Calculated properties

We ran r2SCAN on GaNa5O4 [No. 115] and found that its crystallographic density Dx is 2.93 g/cm3, its energy above the convex hull of competing phases is 49 meV per atom and its cohesive energy per atom is 3.61 eV atom⁻¹. Experiment gives GaNa5O4 (orthorhombic, Pbca) a density of 3.04 g/cm³.

We ran rev-vdW-DF2 on BeZrTe [R-3m] and found that its net magnetization is 0.00 μB per atom.

When Fe2Ge [No. 57] is calculated with r2SCAN, the crystallographic density Dx is 8.05 g/cm3, the energy above the convex hull of competing phases is 110 meV per atom, the cohesive energy per atom is 4.36 eV atom⁻¹ and the Fermi-level density of states is 0.64 per eV per atom.

We ran PBE on ZrNbVB6 [P6mm] and found that its crystallographic density Dx is 6.07 g/cm3, its energy above the convex hull of competing phases is 18 meV per atom, its cohesive energy per atom is 7.04 eV atom⁻¹ and its Fermi-level density of states is 0.29 per eV per atom.

We ran r2SCAN on CuMnNi2 [No. 123] and found that its theoretical VBM–CBM gap is 0.00 eV.

When CaSnS2 [Cmcm] is calculated with r²SCAN+rVV10, the crystallographic density Dx is 3.95 g/cm3, the energy above the convex hull of competing phases is 71 meV per atom and the cohesive energy per atom is 4.39 eV atom⁻¹.

We ran derived from G0W0@HSE06 on Ba2KLaS4 [No. 65] (start: HSE06) and found that its G0W0 correction to the HSE06 band gap is 0.91 eV.

We ran optB86b-vdW on PdO2 [P63mc] and found that its net magnetization is 0.00 μB per atom.

When NaLa(CO3)2 [Pmc21] is calculated with PBE, the crystallographic density Dx is 3.16 g/cm3 and the cohesive energy per atom is 6.10 eV atom⁻¹.

We ran HSE06 on Au2F8Pb [No. 89] and found that its formation enthalpy is -1.47 eV atom⁻¹.

When PbSb2O6-type strontium metaantimonate is calculated with DD-r²SCANH with spin-orbit coupling, the difference between the lowest direct and fundamental band gaps (E_dir − Eg) in DD-r2SCANH is 0.19 eV.

We ran PBE on Zn3FeTe4 [P-43m] and found that its formation enthalpy is -0.27 eV atom⁻¹.

We ran r²SCAN+rVV10 on CsPbI3 (cesium lead iodide) [No. 63] and found that its formation enthalpy is -1.18 eV atom⁻¹. As measured, CsPbI3 (Pnma) has a formation enthalpy of -538.9 kJ/mol (solution calorimetry in DMSO).

When F12Li2NaTl3 [No. 143] is calculated with r2SCAN, the mean atomic volume is 11.2 A^3/atom.

We ran r2SCAN on Cl3TlV [No. 194] and found that its net magnetization is 0.00 μB per atom.

When Sc6FeSb2 [P-62m] is calculated with PBE, the formation enthalpy is -0.58 eV atom⁻¹.

When GeLuMn4P [No. 31] is calculated with r2SCAN, the formation enthalpy is -0.56 eV atom⁻¹.

When LuCr2VS6 [R-3] is calculated with r²SCAN+rVV10, the crystallographic density Dx is 4.57 g/cm3, the energy above the convex hull of competing phases is 28 meV per atom and the cohesive energy per atom is 4.94 eV atom⁻¹.

When Be3P2 (beryllium phosphide) [No. 122] is calculated with r2SCAN, the net magnetization is 0.00 μB per atom.

When BaBr3Cs [No. 63] is calculated with r²SCAN+rVV10, the net magnetization is 0.00 μB per atom.

When FeO(OH) [P212121] is calculated with PBE, the crystallographic density Dx is 2.64 g/cm3, the energy above the convex hull of competing phases is 42 meV per atom and the cohesive energy per atom is 4.51 eV atom⁻¹. Experimentally, FeO(OH) (goethite (α), Pnma) has a density of 4.27 g/cm³.

We ran PBE on INdTe [No. 59] and found that its mean atomic volume is 47.4 A^3/atom.

When CdIrLa2O6 [No. 14] is calculated with PBE, the site magnetic moment (max.) is 0.44 μ_B, the net magnetization is 0.08 T, the abs(P(EF)) is 96 % and the min(E_non-FM) − EFM is 15 meV per magnetic atom.

We ran r2SCAN on Li4Cu2Se3 [I-4m2] and found that its electronic dielectric permittivity εel (r2SCAN meta-GGA) is 5.95.